First-principles data

Crystal & Symmetry & Case & Method & Remark & Result & measured \\
\hline
PbHfO3 & Pbam & - & revPBE & of the electrons alone, at long wavelengths & optical index n 2.43; linear birefringence 0.0553 & - \\
alpha′-V$_2$NaO$_5$ & - & - & revPBE & - & lattice constant a 3.620 Å; unit cell dimension b 11.454 Å; unit cell dimension c 5.311 Å & a = 3.61, b = 11.311, c = 4.8 Å (295 K, diffraction, on the paper's own axes) \\
Ti$_2$GeC MAX phase & #194 & - & revPBE+D3 & - & speed of sound for longitudinal waves 7.66 km s⁻¹; shear wave velocity 4.63 km s⁻¹; Debye characteristic temperature 652 K & Debye temperature = 625 K (211 MAX phase, calorimetric) \\
AlB2-type chromium diboride & #191 & at the r2SCAN geometry & RPA & - & cohesive energy 5.27 eV per atom & - \\
orthorhombic barium zinc oxysulfide (BaZnOS) & #63 & - & optB88-vdW & - & E$_f$ -2.01 eV per atom & - \\
antifluorite lithium sulphide & #225 & - & PET-OMat (a learned potential that was trained on PBE), at its own relaxed structure and not DFT's & - & volume 15.4 A^3/atom & volume = 15.62 Å³/atom (diffraction) \\
tetragonal Ga$_4$Pb$_4$GeS$_{12}$ & #114 & - & optB88-vdW & - & volume 24.1 A^3/atom & volume = 23.43 Å³/atom (293 K, diffraction) \\
orthorhombic RbSb & #19 & - & hybrid DFT (HSE06) & - & volume 43.8 A^3/atom & volume = 42.17 Å³/atom (diffraction) \\